DFT results

Q: What does DFT (PBEsol) give for barium lutetium silver oxide (Ba2LuAgO4) [#123]?
A: The formation energy per atom is -2.51 eV atom⁻¹.

Q: What does r2SCAN+rVV10 give for hafnium titanium nickel germanide (HfTiNi2Ge2) [#160]?
A: The atomic volume is 15.5 Å^3/atom.

Q: What does DD-r2SCANH give for beta-GaS (+0.75% uniaxial strain parallel to [0001])?
A: The computed lowest direct band-gap energy E_dir is 3.198 eV.
Experimentally, unstrained GaS (P63/mmc) has a smallest direct gap of 3.05 eV.

Task: estimate the hybrid DFT (HSE06) result for barium zirconium oxide (BaZrO3) [#140] (biaxially strained by +3% in the (001) plane).
Answer: computed band gap E_g 4.52 eV
Experiment gives unstrained BaZrO3 (cubic perovskite, Pm-3m) a band gap of 4.74 eV (UV-visible transmittance).

Task: estimate the DFT (PBEsol) result for Ni6Ge2Si [P-62m] (+2% biaxial strain in the (0001) plane).
Answer: intrinsic resistivity at 300 K 13.8 μΩ·cm

Q: What does hybrid DFT (HSE06) give for Rb4I3BrF4 [Amm2] (+1.5% uniaxial strain along [001], other dimensions held)?
A: The computed band gap E_g is 2.56 eV.

Q: What does optB88-vdW give for the W-Nb compound WNb [#131]?
A: The DOS within ~0.2 eV of E_F is 0.971 states/eV per atom.

Q: What does DFT (r2SCAN) give for the Mg-Cu-Ga compound MgCu2Ga [#123]?
A: The theoretical density is 6.599 g/cm^3, the mean NN distance is 2.631 Å, the unit cell dimension a is 4.136 Å, the unit cell dimension c is 3.253 Å and the average Cu-site bond length (12 nearest neighbors) is 2.729 Å.

Task: estimate the DFT (PBEsol) result for Zr4Si3GeTe2Se2 [Fmm2].
Answer: atomic volume 19.6 Å^3/atom

Q: What does DD-RSH-CAM give for Sr3Lu2Ag2O5Se2 [I4/mmm] (on the lattice of Sr3Sc2Ag2O5Se2)?
A: The computed band gap E_g is 3.02 eV.

Task: estimate the GFN1-xTB (tight binding) result for B4PN3 [#44] (remark: doubtful: the cell and its end members may not have kept one structure).
Answer: mixing energy relative to BN and BP in the Fmm2 structure 241.1 meV per atom

Q: What does BEEF-vdW give for cobalt telluride (CoTe5) [#10] (1 GPa)?
A: The DOS within ~0.2 eV of E_F is 0.568 states/eV per atom.

Task: estimate the rMS-RPBEl result for zirconium titanium silicide (ZrTi3Si4) [#6].
Answer: formation energy per atom -0.77 eV atom⁻¹

Q: What does LAK give for cadmium bismuth phosphide (CdBiP) [#24] (remark: doubtful: it includes the strain energy of another functional's geometry)?
A: The formation energy per atom is 0.04 eV atom⁻¹.

Task: estimate the MACE-MPA-0 (machine-learned potential) result for zinc ruthenium arsenide (ZnRuAs) [#189] (remark: doubtful: the cell is unstable against strain in DFT).
Answer: C11 205.6 GPa, C12 138.5 GPa, C13 100.0 GPa, C33 169.3 GPa and C44 -20.66 GPa

Q: What does BLYP give for calcium mercury phosphide (Ca2HgP2) [#139]?
A: The orientationally averaged effective hole mass (harmonic average) is 0.409 m_e, the C11 is 80.69 GPa, the C12 is 17.52 GPa, the C13 is 5.89 GPa and the C33 is 98.98 GPa.